DFT results

Mg2NbN3 in No. 36 | HSE06 | calculated electronic band gap 3.86 eV
KSiBO4 in No. 159 | DD-RSH-CAM | calculated electronic band gap 10.00 eV
U3Ni6Si2 in No. 229 | r²SCAN | calculated electronic band gap 0.00 eV
Zn2NBr in No. 46 | HSE06 | calculated electronic band gap 2.98 eV [measured: Zn2NBr (Pna21): band gap 3.28 eV]
K2HgMnF6 in Fm-3m | r²SCAN | calculated electronic band gap 0.24 eV
K3P7 in No. 160 | DD-RSH-CAM | calculated electronic band gap 3.74 eV
KAgCdTe2 in No. 119 | HSE06 | calculated electronic band gap 1.57 eV
Rb2Pb(TeO3)2 in No. 166 | GW (G0W0@HSE06) | calculated electronic band gap 4.78 eV
CsNbTeO6 in No. 74 | PBE | calculated electronic band gap 2.21 eV
NaBa2BiH2 in No. 62 | DD-r²SCANH with spin-orbit coupling | calculated electronic band gap 1.80 eV
SrO in No. 221 | HSE06 | calculated electronic band gap 4.33 eV [measured: SrO (Fm-3m): band gap 5.8 eV]
CaIBr in No. 216 | HSE06 | calculated electronic band gap 5.00 eV
Na3Mg2NbO6 in C2/m | HSE06 | calculated electronic band gap 5.34 eV
Mn2O3 in No. 15 | r²SCAN+U | calculated electronic band gap 1.07 eV [measured: Mn2O3 (ζ, perovskite, P-1): band gap 0.45 eV (direct)]
ordered Ga2Se0.5S2.5 in No. 1 | HSE06 | calculated electronic band gap 2.55 eV
Na2NiS2 in Ibam | HSE06 | calculated electronic band gap 2.14 eV